DFT results

ZnMgSe₂ in P3m1, no. 156 | MACE-MPA-0 (machine-learned potential) | formation enthalpy -0.98 eV atom⁻¹
HfGeSi₂O₈ in Imm2, no. 44, biaxially strained by +2% in the (001) plane | HSE06@PBE | calculated smallest valence-to-conduction band gap at the same k-point 4.460 eV
PdK₂F₄ in I4/mmm, no. 139, biaxially strained by -2% in the (001) plane | DFT (PBE) | length of lattice vector a 4.299 angstrom | unit cell dimension c 13.26 angstrom | ρ_calc 3.531 g/cm³ | average nearest-neighbor distance 2.278 angstrom | min. K–1NN distance 2.608 angstrom | maximum distance from K to its first-shell neighbors 3.051 angstrom
Sn₂Ni₉Sb in I4/mmm, no. 139, +3% [100] uniaxial strain | r2SCAN meta-GGA | strain energy 4.662 meV atom⁻¹ | uniaxial normal stress (compression negative) 3.810 GPa
VO2 in Pmc21, +1.5% biaxial strain in the (001) plane | PET-OMat-S (machine-learned potential) (remark: not the ground state) | volume per atom 11.4 Å³/atom [measured: unstrained VO2 (P21/c): volume = 9.84 Å³/atom (diffraction)]
TiWZr₂Si₄ in Pm, no. 6, -0.8% [100] uniaxial strain | DFT-LDA | calculated VBM–CBM gap 0.00 eV
MgZnO2 in P3m1, -2% biaxial strain in the (10-10) plane | DFT (PBEsol) | volume per atom 9.3 Å³/atom
In₂AsSb in P3m1, no. 156 | DFT (PBE) | length of lattice vector a 4.511 angstrom | unit cell dimension c 7.423 angstrom | ρ_calc 5.412 g/cm³ | average nearest-neighbor distance 2.725 angstrom | min. As–1NN distance 2.680 angstrom | maximum distance from As to its first-shell neighbors 2.731 angstrom
GaAuSeTe, two-dimensional crystal | rSCAN | density of electronic states g(E) within roughly 0.2 eV on either side of the Fermi level 0.583 states/eV per atom
RbCuTe in P4/nmm, -0.5% biaxial strain in the (001) plane | PET-OMAD-S (machine-learned potential) | volume per atom 28.1 Å³/atom
Sc₂PBr in P4/mmm, no. 123 | DFT (PBEsol) | length of lattice vector a 4.698 angstrom | unit cell dimension c 3.268 angstrom | ρ_calc 4.623 g/cm³ | average nearest-neighbor distance 2.861 angstrom
Ti₂CS₂ in I4/mmm, no. 139 | rVV10 | formation enthalpy -0.82 eV atom⁻¹
K₃SbAs₂Cl₂ in Fmm2, no. 42, at 3 GPa | DFT (PBEsol) (remark: doubtful) | density of electronic states g(E) within roughly 0.2 eV on either side of the Fermi level 0.175 states/eV per atom
4H-SiC in P6₃mc, no. 186, P63mc symmetry prior to optimization | r2SCAN meta-GGA | volume per atom 10.3 Å³/atom [measured: SiC (R3m): volume = 10.35 Å³/atom (diffraction)]
CoMgSr₃O₆ in R3̄c, no. 167, NSP calculation | DFT (PBEsol) | total energy with respect to the ferromagnetically initialised solution 120.8 meV per Co atom
cubic TiSrO₃, -4.5% uniaxial deformation along [111], cell otherwise fixed | HSE06 hybrid DFT | calculated smallest valence-to-conduction band gap at the same k-point 3.428 eV [measured: unstrained TiSrO3 (cubic perovskite, Pm-3m): smallest direct gap = 3.77 eV (single crystal, 300 K, spectroscopic ellipsometry)]
AlFeLa₂O₆ in P4/mmm, no. 123 | PET-OMat-S (machine-learned potential) | incompressibility 128 GPa
HfZrO4 in C2/m, +0.5% biaxial strain in the (010) plane | DFT (PBE) | harmonic average of the effective mass of holes over crystal directions 0.718 m_0 | strain energy 0.610 meV atom⁻¹ | ⟨σ∥⟩ (tension positive) 1.967 GPa
Ti₂PbBaO₆ in Pmm2, no. 25, biaxially strained by +1.6% in the (010) plane | DFT (PBE) (remark: doubtful: it relaxed to a cell whose proportions differ from the given one's by over 8%) | volume per atom 14.2 Å³/atom
MnS in R-3m | DFT (PBEsol) | harmonic average of the effective mass of holes over crystal directions 0.215 m_0 | highest spin moment of any atom 3.936 Bohr magnetons [measured: MnS (α, Fm-3m): ordered moment = 5 μB (for Mn, low temperature, neutron diffraction)]
NbS2, sheet, +6% biaxial strain in its plane | DFT (PBEsol) | density of electronic states g(E) within roughly 0.2 eV on either side of the Fermi level 1.018 states/eV per atom | strain energy 94.96 meV atom⁻¹ | average in-plane stress σ2D (+ tensile, − compressive) 7.205 N/m
Al₂SiO₅ in Cmcm, no. 63 | DFT (PBEsol) | volume per atom 9.3 Å³/atom [measured: Al2SiO5 (P-1): volume = 9.17 Å³/atom (298 K, diffraction)]
brookite TiO₂ in Pbca, no. 61, biaxially strained by -1.5% in the (100) plane | GFN1-xTB (tight binding) | lowest zone-center optical phonon frequency (negative if imaginary) 90.03 cm⁻¹
GeSi11 in P3m1 | rVV10 | calculated VBM–CBM gap 0.58 eV
CdMn₃O₆ in Cmmm, no. 65 | PBE+U | magnetization M 1.10 μ_B/atom
Ti₂Zr₂Si₃Ge in Pm, no. 6, biaxially strained by -1.2% in the (100) plane | DFT (PBE) | maximum distance from Si to its first-shell neighbors 2.958 angstrom | out-of-plane strain normal to (100) 0.968 %
InMgTe₂I in P2/m, no. 10 | PET-MAD-S 1.6 (machine-learned potential) | volume per atom 33.2 Å³/atom
AlGa₂As₃ in Cm, no. 8, -0.5% [100] uniaxial strain | PW91 | calculated smallest valence-to-conduction band gap at the same k-point 0.557 eV
Al₄P₂AsSb in Cm, no. 8 | GFN1-xTB (tight binding) | volume per atom 22.2 Å³/atom
CrFeNaO₄ in P4₃22, no. 95 | PBE+U | volume per atom 11.2 Å³/atom
CuAl₂ in P3̄m1, no. 164 | revPBE | lowest zone-center optical phonon frequency (negative if imaginary) 153.9 cm⁻¹
RuTiTe in F4̄3m, no. 216, biaxially strained by +1.5% in the (111) plane | PET-OMAD-S (machine-learned potential) | strain energy 3.256 meV atom⁻¹ | ⟨σ∥⟩ (tension positive) 2.200 GPa